When rhombohedral ordered Ga0.5Al0.5P (R3m, rhombohedral) is calculated with SCAN+rVV10, the cell volume per atom is 20.2 A^3/atom.
We ran r2SCAN+rVV10 on orthorhombic CrNi5 (Cmmm, orthorhombic) and found that its cell volume per atom is 10.7 A^3/atom.
We ran HSE06+D3(BJ) on monoclinic ZrPtSSe3 (Pm, monoclinic) and found that its cell volume per atom is 20.9 A^3/atom.
We ran LDA on cubic TiNbCr4 (F-43m, cubic) and found that its cell volume per atom is 12.9 A^3/atom.
When MgIn2O4 (R3m) is calculated with SCAN+rVV10, the cell volume per atom is 12.5 A^3/atom.
We ran MS1 on tetragonal Y2SbO2 (I4/mmm, tetragonal) and found that its cell volume per atom is 19.7 A^3/atom.
When tetragonal BaCa2LaAu (P4/mmm, tetragonal) is calculated with r2SCAN, the cell volume per atom is 41.6 A^3/atom.
When monoclinic Li2CO3 is calculated with PET-OMAD-S (machine-learned potential), the cell volume per atom is 9.7 A^3/atom. Experiment gives it a volume of 9.88 Å³/atom (diffraction).
When monoclinic NbW3S8 (C2/m, monoclinic) is calculated with r2SCAN+D3(BJ), the cell volume per atom is 18.3 A^3/atom.
When orthorhombic TaB2 (Pmmn, orthorhombic) is calculated with TM, the cell volume per atom is 10.3 A^3/atom. Experimentally, TaB2 (P6/mmm) has a volume of 8.98 Å³/atom (diffraction).
When hexagonal Nb3GaC2 (P63/mmc, hexagonal) is calculated with HSE06, the cell volume per atom is 13.2 A^3/atom.
When rhombohedral CsRhTe2 (R-3m, rhombohedral) is calculated with r2SCAN, the cell volume per atom is 31.1 A^3/atom.